| compound | symmetry | system | lab value | method | remark | result |
|---|---|---|---|---|---|---|
| KLaTi2O6 | Imm2 | neutral La vacancy, 40-atom cell, from the pure elements | - | r2SCAN+rVV10 | - | ΔEf 12.8 eV |
| Sc8CN3S3 | R-3m | neutral N vacancy, 30-atom cell, from the pure elements | - | MACE-MPA-0 (machine-learned potential) | - | ΔEf 4.3 eV |
| Ni6SbTe2 | I4mm | - | - | BEEF-vdW | - | DOS within ~0.2 eV of EF 0.682 states/eV per atom |
| Zr2MoSi6 | C222 | neutral Si vacancy (next to 3 Mo, 5 Si and 2 Zr), 36-atom cell | - | r2SCAN+SOC | - | DOS within ~0.4 eV of EF 0.334 states/eV per atom |
| Mg3AgIn12 | P4/mmm | In-site Ga (site 2 of 5), 8.33% Ga | - | HSE06 | - | DOS within ~0.4 eV of EF 0.344 states/eV per atom |
| Mn2IrCo2NiGa2 | P-4m2 | Cu substituting for Co (site 1 of 2), 1 in 8 | - | r2SCAN | - | substitution energy 0.4 eV |
| Al2SnSi3O11 | P1 | - | - | r2SCAN+D3(BJ) | - | electron band mass 0.71 m₀ |
| NbSn3S8 | - | Nb-site Ta in a sheet, 1 in 4 | - | PBEsol | - | E_vac − EF 5.7 eV |
| Pt3In2 | P63/mmc | In-site Al (site 1 of 3), 1 in 16 | - | r2SCAN | - | unit-cell parameter a 5.607 angstrom; c 13.75 angstrom; ⟨d⟩ from the doped site to its 6 NNs 2.607 angstrom; ΔV_atom/V_atom -0.782 % |
| NiNbO4 | C2/m | (001) surface, 12.2 Å film | - | optPBE-vdW | doubtful: it includes the strain energy of another functional's geometry | surface energy γ 0.7 J m⁻² |
| ScRhGe | Pnma | - | a = 6.497, b = 4.112, c = 7.385 Å (powder XRD, on the paper's own axes) | r2SCAN | - | unit-cell parameter a 6.544 angstrom; b-axis length 4.126 angstrom; c 7.394 angstrom |
| Ti4Ru5Ga | P4/mmm | (110) surface, 8.6 Å film | - | PBEsol | - | DOS within ~0.2 eV of EF 0.724 states/eV per atom |